Simulation summary

At the DFT-HSE06 level, LaCoO₃ (lanthanum cobaltate) (C2/c) shows a largest atomic magnetic moment of 3.02 Bohr magnetons and a saturation magnetic polarisation Js of 0.41 T. Measurements on LaCoO3 (phase not stated) find a saturation moment per atom of 0.12 μB (10 K, tensile-strained epitaxial film on LSAT(110), magnetization curve).
According to r2SCAN+rVV10, 1T-vanadium(IV) sulfide (P3̄m1) (remark: the magnetic order is undecided) has a largest atomic magnetic moment of 1.04 Bohr magnetons, a saturation magnetic polarisation Js of 0.22 T, an unsigned degree of spin polarisation at EF of 63 % and an energy of the lowest non-ferromagnetic order relative to the ferromagnetic state of 2.9 meV per magnetic atom.
According to DFT-r2SCAN, Ti₂TcCo (Fm3̄m) has a largest atomic magnetic moment of 1.00 Bohr magnetons, a saturation magnetic polarisation Js of 0.00 T, an unsigned degree of spin polarisation at EF of 0.00 % and an energy of the lowest non-ferromagnetic order relative to the ferromagnetic state of -27 meV per magnetic atom.
At the r2SCAN+U+rVV10 level, NaCuZn2F7 (C2/c) (remark: the magnetic order is undecided) shows a largest atomic magnetic moment of 0.78 Bohr magnetons, a saturation magnetic polarisation Js of 0.00 T and an energy of the lowest non-ferromagnetic order relative to the ferromagnetic state of -0.2 meV per magnetic atom.
At the DFT-HSE06 level, AgCrO₄ (P1̄) (remark: the magnetic order is undecided) shows a largest atomic magnetic moment of 0.50 Bohr magnetons and a saturation magnetic polarisation Js of 0.00 T.
At the DFT-r2SCAN level, CaLaCoNbO₆ (P2₁) shows a largest atomic magnetic moment of 2.56 Bohr magnetons, a saturation magnetic polarisation Js of 0.00 T and an energy of the lowest non-ferromagnetic order relative to the ferromagnetic state of -8 meV per magnetic atom.
At the DFT-r2SCAN level, MnSiB (P2₁/m) (remark: the magnetic order is undecided) shows a largest atomic magnetic moment of 0.58 Bohr magnetons, a saturation magnetic polarisation Js of 0.00 T, an unsigned degree of spin polarisation at EF of 0.00 % and an energy of the lowest non-ferromagnetic order relative to the ferromagnetic state of -4 meV per magnetic atom.
According to r2SCAN+U+rVV10, YVO₃ (Pnma) has a largest atomic magnetic moment of 1.52 Bohr magnetons, a saturation magnetic polarisation Js of 0.42 T and an energy of the lowest non-ferromagnetic order relative to the ferromagnetic state of 2 meV per magnetic atom. Experimentally, it has an ordered moment of 1.6 μB (distorted perovskite, below 71 K, for V, neutron scattering).